First-principles data

According to r²SCAN, orthorhombic CuZrTiS4 in No. 74 has a site-resolved magnetic moment (Zr) of 0.06 μ_B and a site-resolved magnetic moment (Ti) of 0.48 μ_B.

At the HSE06 level, PbCoBr4 in Cmcm shows a largest unsigned sphere-projected magnetic moment among cobalt sites of 2.62 μ_B.

At the r2SCAN+rVV10 level, rhombohedral CsAcSeS in No. 160 shows a CBM effective mass of 0.59 m0.

At the r²SCAN level, PbTaF7 in P21/m shows a bulk modulus of 55 GPa.

At the r2SCAN+rVV10 level, monoclinic C5H9NO in No. 14 shows an E_hull of 107 meV atom⁻¹, a cohesion energy of 4.47 eV atom⁻¹ and a ρ of 1.36 g/cm^3.

According to r2SCAN+rVV10, orthorhombic Cd(NH2)I in No. 51 has an effective electron mass in the a direction of 0.26 m0, an electron effective mass along b of 0.32 m0 and an electron effective mass along the c axis of 0.33 m0.

According to HSE06, tetragonal La2Ni4GaSb3 in No. 115 has a bandgap calculated with spin–orbit coupling (SOC) of 0.00 eV.

At the r²SCAN level, Fe5Zn3 in Cmmm shows an absorption cross section per unit volume of a small sphere in water from 400 to 700 nm of 19 μm²/μm³ and an absorption cross section per unit volume of a small sphere in water from 700 to 1350 nm of 4.7 μm²/μm³.

According to r2SCAN+rVV10, monoclinic LaCe3Th2P6 in No. 12 has a ΔHf of -1.77 eV atom⁻¹.

According to r2SCAN+rVV10, monoclinic C10H12N4O3 in No. 4 has a N 2p orbital occupancy per atom of 3.4 and an occupied N 2p band center relative to the valence band maximum of -3.98 eV.

According to r²SCAN, orthorhombic Sc5CoPd2 in No. 55 has an atomic volume of 18.8 Å^3/atom.

According to r²SCAN, trigonal SrAl2H2 in No. 164 has an atomic volume of 16.9 Å^3/atom. In the lab, it shows a volume of 16.75 Å³/atom (diffraction).

At the r²SCAN level, Ca2HfRh5Si2 in P4/mbm shows a plasma frequency ωp of 3.65 eV, an RMS Fermi velocity of 5.67 ×10⁵ m/s, a product of electrical resistivity ρ and carrier mean free path λ of 21.6 ×10⁻¹⁶ Ω m², a lowest plasma frequency ωp of 2.25 eV, a largest intraband plasma frequency of 5.48 eV and a best-axis ρλ of 9.62 ×10⁻¹⁶ Ω m².

According to r²SCAN, rhombohedral Li4CrPu3S8 in No. 166 has an E_hull of 56 meV atom⁻¹, a cohesion energy of 4.41 eV atom⁻¹, a ρ of 5.52 g/cm^3 and a DFT+SOC formation energy of -1.700 eV atom⁻¹.

According to r²SCAN, hexagonal Ni2Cu3In in No. 191 has a density of states at the Fermi level of 0.47 per eV per atom.

According to r²SCAN, cubic TbTl in No. 221 (remark: metallic, and in good metals electrons carry most of the heat) has a ratio of bulk to shear moduli (K/G) of 3.10, a longitudinal speed of sound of 2.80 km s⁻¹, a shear sound velocity of 1.33 km s⁻¹, a Debye sound velocity vD of 1.49 km s⁻¹, a Debye temperature θD of 148 K and a lower limit of lattice thermal conductivity of 0.34 W/mK.

At the r²SCAN level, Co3Si in Fm-3m shows a G of 102 GPa, an elastic modulus of 266 GPa, a Poisson's ratio of 0.30, a ρ of 7.99 g/cm^3, a B of 225 GPa and a universal anisotropic index of 1.2.

At the r2SCAN+rVV10 level, monoclinic K6Br5Cl in No. 12 shows a K–Cl nearest-neighbor distance of 3.18 angstrom and a K–Br nearest-neighbor distance of 3.24 angstrom.

According to r²SCAN, Ba2SrAu in Cmcm has a density of states at the Fermi level with spin-orbit coupling of 0.95 per eV per atom.

At the r2SCAN+U+rVV10 level, Rb2CuVCl6 in P-3m1 shows a theoretical electronic band gap of 0.11 eV.

At the r²SCAN level, trigonal Bi2InO6 in No. 150 shows a ρ of 8.44 g/cm^3.

According to r2SCAN+rVV10, tetragonal BaFeC in No. 129 has a color coordinate L* of 73, a CIELAB a* of -1, a color parameter b* of 15 and a C* value in CIELAB color space of 15.

At the r2SCAN+U level, Cs2PuI4Cl2 in C2/m shows a magnitude of ms(Pu) with SOC of 3.84 μ_B.

According to r²SCAN, hexagonal LaNi5Sn in No. 194 has a main component Vzz of the EFG tensor at Sn of -10.8 ×10²¹ V/m² and an EFG asymmetry (Sn) of 0.00.

At the r2SCAN shifted to the HSE06 gap level, monoclinic BaSr2F8 in No. 8 shows a threshold energy for direct absorption of 1 per micrometer of 3.11 eV, a theoretical onset–gap separation (E_onset − E_gap) of 0.04 eV, a threshold energy for direct absorption of 10 per micrometer of 3.42 eV, an absorption coefficient at 589 nm from direct transitions of 0.00 per μm and an ideal solar cell efficiency η (thickness L = 0.5 μm, direct absorption) of 3.3 %.

According to r²SCAN, Zr8Co2Ru in C2/m has a bulk modulus of 118 GPa.

At the r2SCAN+rVV10 level, orthorhombic K2LiScP2 in No. 72 shows a splitting of the top two valence bands of 0.75 eV.

According to r²SCAN, tetragonal AcCoGeH in No. 129 has a Co–Ge nearest-neighbor distance of 2.38 angstrom and an Ac–H nearest-neighbor distance of 2.59 angstrom.

According to r²SCAN, AgPtIO6 in P-31c has a r2SCAN band gap before spin-orbit correction of 1.14 eV.

According to r²SCAN, trigonal MnNi2Ga2 in No. 164 has an average net Bader charge per Mn atom of 0.69 e, an average net Bader charge per Ni atom of -0.58 e and an average net Bader charge per Ga atom of 0.24 e.

At the r²SCAN level, tetragonal Y3Pd5Cu2 in No. 127 shows an Y 4d contribution to N(EF) in states per eV per Y atom of 0.58, a Pd 4d contribution to N(EF) in states per eV per Pd atom of 0.17 and a Cu 3d contribution to N(EF) in states per eV per Cu atom of 0.094.

According to r²SCAN, VIrGe in F-43m has an average net Bader charge per V atom of 1.30 e, an average net Bader charge per Ir atom of -1.49 e and an average net Bader charge per Ge atom of 0.19 e.